Computed values

formula	space group	case	measured	theory	calculated band gap [eV]
TaV$_{2}$C$_{2}$	R-3m	-	-	HSE06	0.00
YNbO4	I41/amd	-	YNbO4 (C2/c): band gap 4.1 eV (powder, absorption edge and luminescence excitation)	optB88-vdW	3.90
LaPdZnGa2	I-4m2	-	-	GGA-PBEsol	0.00
Mg$_{2}$ZnAs$_{2}$	P3m1	-	-	SCAN	0.89
Hg$_{2}$Zn$_{4}$S$_{3}$Se$_{3}$	P3m1	uniaxial [0001] strain of +2%, laterally clamped	-	DD-r2SCANH	1.63
Cd$_{4}$Mg$_{2}$Se$_{5}$Te	P3m1	pressure: 0.5 GPa	-	GW (G₀W₀@r2SCAN)	1.36
BaSiN2	I-42d	+2.4% biaxial strain in the (110) plane, other dimensions held	unstrained BaSiN2 (Cmce): optical gap 4.1 eV (roughly, at an unstated temperature)	GW (G₀W₀@r2SCAN)	3.17
SeTe$_{2}$	P1	-	-	TM	0.72
Na4Be4AsP3	I4mm	at 9 GPa	-	r2SCAN+D4	1.89
Ga$_{2}$AlN$_{3}$	I-4m2	pressure: 10 GPa	Ga2AlN3 (alloy, P63mc): band gap 4.09 eV (film, photoluminescence peak)	mBJ	3.83
AlSeCl	P3m1	-	-	B3LYP	5.04
caesium calcium bromide	P4/mbm	-	-	GW (G₀W₀@r2SCAN)	7.10
indium monotelluride	Fm-3m	-1.2% biaxial strain parallel to (111)	unstrained InTe (I4/mcm): band gap 0.22 eV (polycrystal, optical absorption)	rSCAN	0.00
IrAl$_{7}$	Pmmm	-	-	HSE12s	0.00
Sc$_{4}$SnO$_{8}$	C2/m	-	-	HSE06	5.18
Rb$_{4}$SSe	P4/mmm	+1% biaxial strain parallel to (001)	-	GGA-PBEsol	1.84